First-principles data

| crystal | space group | observed | functional | enthalpy of formation [eV/atom] |
|---|---|---|---|---|
| Na4Mo3S8 | R3m | - | LDA | -0.93 |
| KAg3S2 | Fd-3m | - | r²SCAN+rVV10 | -0.47 |
| bismuth tellurochloride (BiTeCl) | Amm2 | BiTeCl (P63mc): formation enthalpy -165 kJ/mol (give or take 0.023, at 298 K, from vapour pressures) | r²SCAN+D4 | -0.48 |
| Mn4OS3 | R3m | - | PBE | -0.77 |
| Co2TeSe | P4mm | - | r²SCAN+rVV10 | -0.10 |
| Cs2SrSnTe4 | I-42m | - | r²SCAN+rVV10 | -1.14 |
| Na3BiCo2W2O12 | P1 | - | r²SCAN+U | -1.83 |
| BiUSe | P4/nmm | - | r2SCAN | -1.07 |